PBE run on SiC in Cm, (010) surface, 8.4 Å film finished: average nearest-neighbour interatomic distance = 1.722 angstrom, vertical distance between the film's topmost and bottommost nuclei = 7.687 angstrom, minimum atomic pair distance r_min = 1.400 angstrom
r2SCAN run on diiridium phosphide in Fm-3m finished: average DOS within approximately ±0.4 eV of the Fermi level = 0.306 states/eV per atom
RPBE run on InAlPSb in R3m, (11-20) facet, d_slab = 4.2 Å finished: conduction band minimum below the vacuum level = 3.33 eV
PBEsol+D3 run on ordered Ga0.5Al0.5N in P3m1, (11-20) facet, d_slab = 7.9 Å finished: ionization potential (IP) = 5.71 eV
LDA run on sphalerite zinc telluride finished: mean atomic volume = 26.7 Å³ per atom [experiment: volume = 28.08 Å³/atom (diffraction)]
PBE run on MnZnPd2 in Pmmm, (110) surface, 6.7 Å film finished: average nearest-neighbour interatomic distance = 2.635 angstrom, vertical distance between the film's topmost and bottommost nuclei = 4.624 angstrom, minimum atomic pair distance r_min = 2.583 angstrom
HSE06@PBE run on LiGaSSe in Pmn21, (100) surface, 9.7 Å film finished: conduction band minimum below the vacuum level = 3.47 eV
PBEsol run on copper indium oxide in P3m1, (11-20) facet, d_slab = 3.4 Å finished: average nearest-neighbour interatomic distance = 1.942 angstrom, vertical distance between the film's topmost and bottommost nuclei = 2.210 angstrom, minimum atomic pair distance r_min = 1.862 angstrom
optB88-vdW run on AgAl3 in Cmmm, Pd substituting for Ag, 1 in 8 finished: average DOS within approximately ±0.4 eV of the Fermi level = 0.360 states/eV per atom
PBEsol run on 2H delafossite copper gallium oxide finished: calculated lowest direct band-gap energy E_dir = 1.918 eV [experiment: CuGaO2 (Pna21): band gap = 1.47 eV (powder, diffuse reflectance absorption edge)]
RPBE run on ordered Al0.5In0.5N in Pmc2_1 (remark: doubtful: it includes the strain energy of another functional's geometry) finished: mixing energy relative to AlN and InN in the P63mc structure = 47.35 meV atom⁻¹
PW91 run on Au-Cd compound Au3Cd in Pm-3m, (111) facet, d_slab = 4.9 Å finished: E_vac − EF = 4.71 eV
PBEsol run on nickel monosilicide, (100) film, approx. thickness 8 Å, Ge instead of the outermost Si finished: E_vac − EF = 4.76 eV
HSE06@PBE run on PbZnSSe in P6_3mc, (10-10) facet, d_slab = 6.8 Å finished: calculated lowest direct band-gap energy E_dir = 2.876 eV
LDA run on titanium, (10-10) film, approx. thickness 14 Å, Nb instead of the outermost Ti finished: average DOS within approximately ±0.2 eV of the Fermi level = 1.281 states/eV per atom, largest local spin magnetic moment μ_spin = 0.000 μB
PET-MAD-S 1.6 (machine-learned potential) run on tungsten iridium oxide WIrO4 in Cmmm finished: lowest ω_opt(Γ) (< 0 if imaginary) = 103.3 cm⁻¹